{"formula": "monoclinic ZrPtS4", "sg": "P2/c", "case": "pressure: 1 GPa", "xc": "r2SCAN+D3(BJ)-ATM", "calculated Eg (direct) [eV]": 0.948}
{"formula": "cubic Pb2SnZrO6", "sg": "Fm-3m", "xc": "DFT (PBEsol)", "calculated Eg (direct) [eV]": 2.449}
{"formula": "Pb2SnTi3O9", "sg": "P-3m1", "xc": "HSEsol", "calculated Eg (direct) [eV]": 2.421}
{"formula": "rhombohedral Li2NbTaO6", "sg": "R3", "xc": "HSE06@PBE", "calculated Eg (direct) [eV]": 6.075}
{"formula": "trigonal Sn2Zn2S3Se", "sg": "P3m1", "xc": "PBEsol0", "calculated Eg (direct) [eV]": 2.563}
{"formula": "orthorhombic AgCd2AlS4", "sg": "Pmn21", "case": "+1% biaxial strain parallel to (001)", "xc": "HSE06@PBE", "calculated Eg (direct) [eV]": 2.592}
{"formula": "PbSi5N8", "sg": "Pm", "xc": "HSE06@PBE", "calculated Eg (direct) [eV]": 3.026}
{"formula": "orthorhombic BeBr2", "sg": "Ibam", "case": "-3% strain applied along the [001] axis", "xc": "HSE06@PBE", "calculated Eg (direct) [eV]": 6.662}
{"formula": "ferroelectric orthorhombic ZrO2", "case": "(001) plane strained biaxially by -1.5%, remaining dimensions unchanged", "xc": "DFT-LDA", "calculated Eg (direct) [eV]": 3.896, "observed": "unstrained ZrO2 (monoclinic, P21/c): smallest direct gap = 5.3 eV (electron energy loss spectroscopy)"}
{"formula": "trigonal MgCdCa8Se10", "sg": "P3m1", "xc": "HSE06@PBE", "calculated Eg (direct) [eV]": 1.987}
{"formula": "trigonal YAl5N6", "sg": "P-3m1", "case": "pressure: 4 GPa", "xc": "SCAN", "calculated Eg (direct) [eV]": 1.529}
{"formula": "anatase-type SnO2", "case": "+2% strain applied along the [001] axis", "xc": "PBE0@PBE", "calculated Eg (direct) [eV]": 4.565, "observed": "unstrained SnO2 (rutile, P42/mnm): band gap = 3.7 eV (0 K)"}